{"compound": "Hf3S2Te4", "space_group": "P3m1", "system": "iodine-on-tellurium substitution (site 1 of 4), 1 in every 16 substituted", "method": "BEEF-vdW", "density of states N(E) averaged over approximately EF ± 0.4 eV [states/eV per atom]": 0.290}
{"compound": "α-quartz silica", "space_group": "P3221", "method": "r2SCAN", "G_VRH [GPa]": 44.36, "VRH-averaged elastic modulus E [GPa]": 96.00, "elastic stiffness constant C11 [GPa]": 86.16, "elastic stiffness constant C12 [GPa]": 7.88, "elastic stiffness constant C13 [GPa]": 12.95, "elastic stiffness constant C33 [GPa]": 107.4, "lab value": "shear modulus 45 GPa (quartz, isotropic polycrystalline average), Young's modulus 95.6 GPa (single crystal, Hill average of measured single-crystal constants), C11 86.7 GPa (α quartz, single crystal, constant electric field), C12 6.99 GPa (alpha quartz, single crystal), C13 11.9 GPa (experiment quoted from Kushibiki et al.), C33 107 GPa (quartz, single crystal)"}